- NiCl2 (space group P-3m1), at 3 GPa: rev-vdW-DF2 largest on-site spin moment 1.410 Bohr magnetons, ΔH relative to R-3m -2.21 meV per atom [experimental value: NiCl2 (R-3m) at ambient pressure: ordered moment 2.11 μB (for Ni)]
- tetragonal TiWMo2Si8 (space group I-4m2, tetragonal): PET-OMAD-S (machine-learned potential) elastic stiffness constant C44 159.8 GPa
- LaAlO3 (space group Imma), at 1.5 GPa: PET-OMAD-S+D3(BJ) (machine-learned potential) atomic volume 10.7 Å^3/atom [experimental value: LaAlO3 (Pm-3m) at ambient pressure: volume 11.08 Å³/atom (diffraction)]
- monoclinic NiWO4 (space group P2/c, monoclinic), -0.75% biaxial strain in the (001) plane: DFT-PBE conduction-band effective mass 0.88 m₀
- cubic SrB6 (space group Pm-3m, cubic): vdW-DF-C09 (remark: without LO-TO splitting) highest Γ-point phonon frequency 1286 cm-1
- trigonal SiC (space group P3m1, trigonal): DFT-PBE density of states within about 0.4 eV of the Fermi energy 0.249 states/eV per atom
- Na2NiCl4 (space group I41/amd), +3% biaxial strain in the (001) plane: DFT-PBEsol (remark: doubtful: the average over energy may be far from the value at the Fermi level itself, and can even change the other way) density of states within about 0.4 eV of the Fermi energy 0.493 states/eV per atom
- cubic CoNi3V8 (space group Pm-3m, cubic): DFT-r2SCAN density of states within about 0.4 eV of the Fermi energy 1.099 states/eV per atom, spin polarisation in the vicinity of the Fermi level 25.23 %, largest on-site spin moment 0.893 Bohr magnetons
- HfSn2S5Se, sheet, +0.75% biaxial strain in its plane: SCAN (remark: doubtful) ionization potential (IP) 6.73 eV
- monoclinic YGa2AlN4 (space group Cm, monoclinic): PET-MAD-S 1.6 (machine-learned potential) lowest zone-center optical phonon frequency (negative if imaginary) 117.5 cm-1
- rhombohedral CuCrS2 (space group R3m, rhombohedral), +3% biaxial strain in the (0001) plane: DFT (LDA) largest on-site spin moment 2.930 Bohr magnetons, energy difference ΔE with respect to the unstrained lattice 13.21 meV per atom, mean in-plane normal stress in the tension-positive convention 4.545 GPa [experimental value: unstrained CuCrS2 (R3m): ordered moment 2.37 μB (for Cr, by neutron diffraction)]
- triclinic In4NPAs2 (space group P1, triclinic): PBE+D3(BJ) (remark: doubtful: it includes the strain energy of another functional's geometry) formation energy -0.02 eV/atom
- orthorhombic B2NP (space group Pmm2, orthorhombic), at 1 GPa: rev-vdW-DF2 conduction-band effective mass 0.80 m₀
- rock-salt ZrN, +1.5% uniaxial strain along [001], other dimensions held: DFT-PBEsol nearest-neighbor distance averaged over all atoms 2.277 Å, minimum first-shell distance around N 2.277 Å, longest center-to-vertex distance in the N coordination polyhedron 2.312 Å
- L12 YAl3 (space group Pm-3m): rSCAN (remark: doubtful: it includes the strain energy of another functional's geometry) formation energy -0.47 eV/atom [experimental value: YAl3 (P63/mmc): formation enthalpy -186 kJ/mol (give or take 0.019, at 298 K, by high-temperature Calvet calorimetry)]
- baddeleyite-type HfO2, -1% biaxial strain in the (001) plane: PW91 computed bandgap 4.03 eV [experimental value: unstrained HfO2 (monoclinic, P21/c): band gap 5.7 eV]
- monoclinic ordered Ge0.25Si0.75 (space group C2, monoclinic), -3% biaxial strain in the (001) plane: MACE-MPA-0 (machine-learned potential) atomic volume 21.5 Å^3/atom
- hexagonal Mn3Ir (space group P6_3/mmc, hexagonal), +2.4% biaxial strain in the (10-10) plane: PW91 atomic volume 12.0 Å^3/atom
- trigonal RuCo2Ni (space group P3m1, trigonal): MACE-MPA-0 (machine-learned potential) formation energy 0.12 eV/atom
- tetragonal CdCuCl4 (space group I-4, tetragonal): DFT-PBE formation energy -0.77 eV/atom
- rhombohedral ordered Mg0.5Cd0.5Te0.25Se0.75 (space group R3m, rhombohedral): PET-OMat-S (machine-learned potential) atomic volume 30.1 Å^3/atom
- ferroelectric NaNO2, +1.6% uniaxial strain along [010]: DFT (LDA) conduction-band effective mass 2.46 m₀
- monoclinic NiSnNb2O8 (space group C2/m, monoclinic): PET-OMat-S (machine-learned potential) (remark: without LO-TO splitting) highest Γ-point phonon frequency 900 cm-1
- Mg2Cd3SeTe4 (space group R3m): mBJ conduction-band effective mass 0.20 m₀
- hexagonal Hf4AlN3 (space group P6_3/mmc, hexagonal), +1.5% biaxial strain in the (0001) plane: revPBE density of states within about 0.4 eV of the Fermi energy 0.249 states/eV per atom
- monoclinic Ag2CuO3 (space group C2/c, monoclinic), +3% uniaxial strain along [100]: DFT-PBEsol atomic volume 13.0 Å^3/atom
- PtAsF, sheet, +1.5% uniaxial strain in its plane, at right angles to a shortest lattice vector: DFT-HSE06 (remark: doubtful) ionization potential (IP) 6.74 eV
- B20 NiSi: DFT-PBE atomic volume 11.5 Å^3/atom [experimental value: NiSi (Pnma): volume 12.10 Å³/atom (diffraction)]
- GaAl2PAs2 (space group Imm2), on the lattice of InAl2PAs2: TPSS conduction-band effective mass 0.09 m₀
- rhombohedral BaTiO3 (space group R3m, rhombohedral): DFT-PBEsol conduction-band effective mass 1.02 m₀ [experimental value: BaTiO3 (phase not stated): electron mass 10 m_e (smallest effective mass, slightly oxygen-deficient)]
- LiBaGaF6 (space group P-31c), -0.5% uniaxial strain along [0001]: DFT-PBE mean strain normal to the load axis 0.167 %
- maricite NaMnPO4, -0.5% biaxial strain in the (100) plane: DFT-r2SCAN (remark: not the ground state) net magnetic moment μ 0.71 μ_B/atom